Simulation summary

HSE12+SOC gives CoPtGeSi₃ (R3m, no. 160) a theoretical energy gap of 0.00 eV. HISS predicts that hexagonal diamond Si (P63/mmc) (+0.75% shear strain between [0001] and [1-100]) has a theoretical energy gap of 1.23 eV. When unstrained Si (4-layer polytype, P63/mmc) is measured, the band gap is 1.2 eV (optical transmission). hybrid DFT (HSE06) gives PbSnMgTe₃ (C2, no. 5) a theoretical energy gap of 0.36 eV. r2SCAN+D3(BJ) gives HfMoSnS₆ (Cm, no. 8) a theoretical energy gap of 0.00 eV. hybrid DFT (HSE06) predicts that Na₅CuO₂Te (P4/mmm, no. 123) (under +2.4% shear between [100] and [001]) has a theoretical energy gap of 2.71 eV. BEEF-vdW predicts that IrCo4Ni2 (R3m) has a theoretical energy gap of 0.00 eV. hybrid DFT (HSE06) predicts that CaCdOS (P6₃mc, no. 186) has a theoretical energy gap of 2.84 eV. hybrid DFT (HSE06) gives BaNiO₂ (Cmcm, no. 63) ((100) in-plane biaxial strain of +1.6%) a theoretical energy gap of 2.98 eV. DFT (r2SCAN) gives SrAg2Hg6 (Immm) (on the lattice of SrMg2Hg6) a theoretical energy gap of 0.00 eV. GW (G₀W₀@PBEsol) predicts that ordered MgS₀.₁₂₅Se₀.₈₇₅ (P3m1, no. 156) ((0001) in-plane biaxial strain of -4.5%) has a theoretical energy gap of 3.92 eV. evGW0@r2SCAN gives Bi₃SbSe₂Te₄ (Pm, no. 6) ((010) in-plane biaxial strain of -2%) a theoretical energy gap of 0.33 eV. r2SCAN+SOC gives Nb₂VC (P6₃/mmc, no. 194) a theoretical energy gap of 0.00 eV. DFT (LDA) predicts that MnPt₃Pd (Imm2, no. 44) (remark: not the ground state) has a theoretical energy gap of 0.00 eV. DFT-PBEsol predicts that TaRu (P4/mmm) (at 8 GPa) has a theoretical energy gap of 0.00 eV. GW (G₀W₀@HSE06) predicts that C₇H₃ClN₂O₂ (P1̄, no. 2) (external pressure of 1.5 GPa) has a theoretical energy gap of 5.75 eV. DFT (r2SCAN) gives NbSn (I4/mmm) (+1.6% uniaxial strain along [001], other dimensions held) a theoretical energy gap of 0.00 eV. DFT (r2SCAN) predicts that Y4AsSb3 (Cmmm) has a theoretical energy gap of 0.00 eV. DFT (r2SCAN) gives Nb₂Cu (P6₃/mmc, no. 194) (external pressure of 20 GPa) a theoretical energy gap of 0.00 eV. GW (G₀W₀@r2SCAN) gives CdPbO₃ (R3̄, no. 148) (remark: doubtful) a theoretical energy gap of 0.65 eV. HISS predicts that alpha-O (C2/m) (at 1.5 GPa) has a theoretical energy gap of 5.07 eV. r2SCAN0 gives Ba₂GeTe₃ (P3̄m1, no. 164) (lattice parameters set to Ba₂SnTe₃ values) a theoretical energy gap of 2.52 eV. DFT (r2SCAN) gives CuAlSnSe4 (Imma) a theoretical energy gap of 0.31 eV. As measured, CuAlSnSe4 (tetragonal) has a band gap of 1.9 eV. hybrid DFT (HSE06) predicts that RbBrF6 (R-3m) has a theoretical energy gap of 5.04 eV. DFT (LDA) predicts that Fe₇Pt₂Ni₅ (P4/mmm, no. 123) has a theoretical energy gap of 0.00 eV.